Computed values

Within GGA-PBEsol, CsBaI₃ (Pm3̄m) is found to have an incompressibility of 13 GPa.
LaMnAu₂ (P4/mmm) (+2% (001) biaxial strain) was studied in GGA-PBEsol, where its unit cell dimension a equals 3.399 angstrom, its length of lattice vector c equals 7.073 angstrom, its density equals 11.95 g cm⁻³, its mean nearest-neighbour distance equals 2.893 angstrom, its shortest center-to-vertex distance in the Mn coordination polyhedron equals 2.788 angstrom and its distance from Mn to its farthest first-shell neighbor equals 2.788 angstrom.
Within MACE-MPA-0+D3(BJ) (machine-learned potential), LaYAl₂O₆ (Imm2) is found to have a mean atomic volume of 10.6 A^3/atom.
BaSrRu₂O₆ (P4/mmm) (uniaxial [110] strain of +1%) was studied in GGA-PBE, where its electronic DOS in a window of about ±0.2 eV centered on the Fermi energy equals 0.463 states/eV per atom, its spin polarisation near the Fermi level equals -3.55 %, its max. atomic spin moment ms equals 1.009 μB, its E_strained − E_unstrained equals 0.812 meV atom⁻¹ and its uniaxial stress σ (positive in tension) equals 2.100 GPa.
As measured, BaCu2Se2 (Pnma) has a band gap of 1.63 eV (diffuse reflectance). Within HSE, BaCu₂Se₂ (I4/mmm) is found to have a calculated band-gap energy of 1.11 eV.
Within PET-OMat-S (machine-learned potential), Fe2PdMn (P3m1) (remark: not the ground state) is found to have a lowest zone-center optical phonon frequency (negative if imaginary) of 83.00 cm⁻¹.
Within GGA-PBE, titanium orthosilicate (Cmmm) (uniaxial [001] strain of -1%) (remark: without LO-TO splitting) is found to have an ω_max(Γ) of 829 cm⁻¹.
Within DFT-LDA, zinc-blende InSb (F-43m) (+1.5% biaxial strain in the (001) plane) is found to have an E_strained − E_unstrained of 2.627 meV atom⁻¹ and a direction-averaged in-plane stress σip (positive for tension) of 0.871 GPa.